Calculated properties

Q: What does GGA-PBEsol give for a (110) slab of LaY4Au5 (thickness ≈ 10 Å, Cu substituted for the outermost Au)?
A: The workfunction is 3.13 eV.

Q: What does r²SCAN give for a Zr3NbC2N2(11-20) slab [No. 187] (7.9 Å thick film)?
A: The workfunction is 3.65 eV.

Task: estimate the GGA-PBEsol result for a (10-10) slab of Sr2Cu3Al6 (ca. 13 Å thick, in the ordered crystal's own setting, outermost Cu sites occupied by Ag).
Answer: workfunction 3.25 eV

Task: estimate the HSEsol result for a (110) slab of HfPd2Sn (thickness ≈ 9 Å, Mg substituted for the outermost Hf).
Answer: workfunction 4.46 eV

Task: estimate the DFT-LDA result for the (11-20) surface of NiAl [P3m1] (4.1 Å film).
Answer: workfunction 4.44 eV
In experiments on NiAl (Pm-3m), the work function is 4.8 eV (single crystal, (110) face).

Task: estimate the GGA-PBEsol result for a Sc2SbTe(110) slab [No. 123] (8.7 Å thick film).
Answer: workfunction 3.59 eV

Q: What does r²SCAN+D3(BJ) give for an AgCu7(110) slab [No. 123] (9.2 Å thick film)?
A: The workfunction is 4.39 eV.

Task: estimate the r²SCAN result for the (10-11) surface of Ca4Se3 [R-3m] (3.5 Å film).
Answer: workfunction 2.98 eV